DFT results

At the HSE06+D3(BJ) level, a neutral Te vacancy (site 3 of 3) in Hf2Pt2Se5Te3 (Pm) (24-atom cell) shows a near-Fermi-level density of states (DOS, window half-width ≈ 0.4 eV) of 0.164 states/eV per atom.
In the lab, LaInO3 (Pnma) shows a = 5.722 Å (orthorhombic perovskite, a, setting, on the paper's own axes). At the HSE06 level, orthorhombic LaInO3 (Pnma) shows a unit-cell parameter a of 5.944 Å, a unit-cell edge length b of 8.250 Å, a lattice parameter c of 5.716 Å, a D_calc of 7.150 g/cm3, a mean nearest-neighbour distance of 2.206 Å and an average distance between In and its 6 nearest neighbours of 2.173 Å.
According to HISS, a neutral Ca vacancy in CaRh₂Ge₂ (P4/nmm) (supercell of 30 atoms) has a near-Fermi-level density of states (DOS, window half-width ≈ 0.4 eV) of 0.317 states/eV per atom.
At the r2SCAN level, FrPbCO₃F (112̄0) (P6̄m2) (5.4 Å thick film) shows an EA of 1.36 eV.